Simulation summary

1. MgIn2SnAs4 (space group I-42m), under 1 GPa pressure: PBE0+SOC (remark: without LO-TO splitting) top zone-centre optical mode 298 1/cm
2. ZrIrZnIn (space group F-43m): HSE06 (remark: without LO-TO splitting) top zone-centre optical mode 200 1/cm
3. KNaCu2Se2 (space group P-3m1), -3% (0001) biaxial strain, out-of-plane dimension fixed: r2SCAN (remark: without LO-TO splitting) top zone-centre optical mode 246 1/cm
4. scheelite zirconium germanate, -1.6% equibiaxial strain in (100): PET-OMAD-S (machine-learned potential) (remark: without LO-TO splitting) top zone-centre optical mode 778 1/cm; vs lab value: unstrained ZrGeO4 (I41/a): highest zone-centre phonon 802 cm⁻¹ (powder, Raman spectroscopy)